[vdW-DF2] Hf2Co6B in Fm-3m: heat of formation = -0.42 eV per atom
[r2SCAN] Mg6Te5Se in C2/m: volume per atom = 25.3 Å^3/atom
[HSE06+D3] niobium(V) fluoride (NbF5) in P4/n: volume per atom = 14.5 Å^3/atom [experiment: NbF5 (C2/m): volume 14.72 Å³/atom (diffraction)]
[BEEF-vdW] MnFePt2Ni4 in Pmm2, +0.8% equibiaxial strain in (001): magnetic moment = 1.23 μB/atom
[MGGAC] PbBF5 in Pmn21: calculated bandgap energy = 5.82 eV
[PBEsol] ordered Hf0.75Ti0.25O2 in P-4m2, lattice parameters set to Hf3ZrO8 values (remark: doubtful): harmonic mean of the directional hole effective masses = 1.480 m₀
[PBEsol] Y3NbO7 in Cmcm, +0.8% biaxial strain in the (001) plane (remark: doubtful): electron effective mass = 1.71 m₀
[r²SCAN+rVV10] Fe4CoNi15 in P4/mmm, under an applied pressure of 12 GPa: N(E) within ~0.4 eV of EF = 0.706 states/eV per atom, spin polarization near EF = -60.41 %, maximum atom-resolved spin moment = 3.140 μ_B
[rev-vdW-DF2] HgI in I4/mmm, -3% biaxial strain in the (001) plane: strain-induced change in total energy = 6.244 meV atom⁻¹, mean in-plane stress σ∥ (positive = tensile) = -0.996 GPa
[r2SCAN] L12 NbCo3 in Pm-3m, +0.8% strain applied along the [001] axis: volume per atom = 11.7 Å^3/atom
[HSE06+D3(BJ)] BiInOS2 in P4/nmm: calculated bandgap energy = 1.75 eV
[SCAN] NiCO3 in R-3c (remark: not the ground state): calculated bandgap energy = 2.66 eV
[r2SCAN] ordered Ga1.75Al0.25NP in P3m1, +2.25% shear, axes [0001] and [11-20]: mean nearest-neighbour (NN) spacing = 2.083 Å
[TPSS] K2NiF4-type dicalcium germanate in I4/mmm, +0.5% strain applied along the [110] axis: strain-induced change in total energy = 0.128 meV atom⁻¹, uniaxial stress (tension positive) = 1.015 GPa
[PBEsol] HgTlN3O6 in R3: harmonic mean of the directional hole effective masses = 1.430 m₀
[rVV10] MoW2Se4Te2 in P3m1: volume per atom = 23.6 Å^3/atom
[MACE-MPA-0 (machine-learned potential)] Ta3Ti5 in R32: heat of formation = 0.10 eV per atom
[r2SCAN] Heusler TiFe2Sn: GH = 127.0 GPa, Young's modulus E in the Hill approximation = 315.8 GPa, single-crystal elastic constant C11 = 371.8 GPa, single-crystal elastic constant C12 = 120.8 GPa, single-crystal elastic constant C44 = 128.1 GPa
[r2SCAN] ordered W0.5Mo0.5Co4Al in P3m1 (remark: doubtful): heat of formation = -0.05 eV per atom
[LAK] ordered Hg0.5Mg0.5S in R3m: volume per atom = 25.0 Å^3/atom
[MACE-MPA-0 (machine-learned potential)] Na3RhO4 in I4/mmm: volume per atom = 13.8 Å^3/atom
[LDA] Li3AsSe4 in P-43m: volume per atom = 22.3 Å^3/atom
[AM05] LiLuO2 in I41/amd: volume per atom = 11.8 Å^3/atom
[PBEsol] Nb7Cu in I4/mmm: N(E) within ~0.2 eV of EF = 1.020 states/eV per atom